DFT results

compound; space group; system; method; remark; result; experiment
tetragonal TiAg; P4/mmm; -; LDA; -; "near-Fermi-level density of states (DOS, window half-width ≈ 0.2 eV) 1.113 states/eV per atom; Fermi velocity averaged over the Fermi surface 4.060 10⁵ m/s; G_VRH 43.91 GPa; Hill-averaged Young's modulus 119.3 GPa; elastic stiffness coefficient c11 179.3 GPa; elastic stiffness coefficient c12 117.3 GPa"; -
tetragonal TiGeO4; I-4; biaxially strained by +0.75% in the (001) plane; HSE06; doubtful; electron band mass 2.46 m₀; -
trigonal BaHgCu2P2; P-3m1; -; OFR2; -; mean atomic volume 19.3 Å^3/atom; -
hexagonal NpP; P6_3/mmc; -; GGA-PBEsol; -; net magnetization 1.84 μB per atom; -
orthorhombic Pb3ZnS4; Pmm2; -; PET-OMat-S (machine-learned potential); -; E_form -0.51 eV atom⁻¹; -
stannite Cu2HgSnS4; -; -; r²SCAN; -; "lattice parameter along the a axis 5.589 Å; lattice parameter c 10.93 Å; ρ 5.590 g/cc; mean nearest-neighbor separation 2.358 Å"; a = 5.577 Å (powder X-ray diffraction), density 5.56 g/cm³ (tetragonal, experimental density)
monoclinic Ba2Ca2Zn2AsPBi2; Cm; -; SOGGA; -; calculated electronic band gap 0.00 eV; -
orthorhombic In3Te; Imm2; -; HSEsol; -; calculated electronic band gap 0.00 eV; -